Computed values

At the DD-r2SCANH with spin-orbit coupling level, PdSeO₃ in #11 shows a computed VBM–CBM gap of 3.38 eV. As measured, PdSeO3 (P21/m) has an optical gap of 2.71 eV (nanostructure, 2 layers, UV-vis absorption).

At the DFT-HSE06 level, NiCl₂ in #166 shows a computed VBM–CBM gap of 4.26 eV. In the lab, it shows a band gap of 4.7 eV.

According to DFT-HSE06, RbCdAuS₂ in #54 has a computed VBM–CBM gap of 2.96 eV. Measurements on RbCdAuS2 (orthorhombic) find a band gap of 2.81 eV.

According to DFT-HSE06, ZrSe₂S in #11 has a computed VBM–CBM gap of 1.45 eV.

At the DFT-r2SCAN level, Pt4Sn6Sb3Te3 in R3 shows a computed VBM–CBM gap of 0.00 eV.

According to DD-r2SCANH, Na5VO4F2 in P21 has a computed VBM–CBM gap of 8.54 eV.

According to DFT-HSE06, Li₅AgS₃ in #44 has a computed VBM–CBM gap of 3.67 eV.

At the DFT-r2SCAN level, RbEr(SO₄)₂ in #155 (remark: 4f levels left out) shows a computed VBM–CBM gap of 6.38 eV.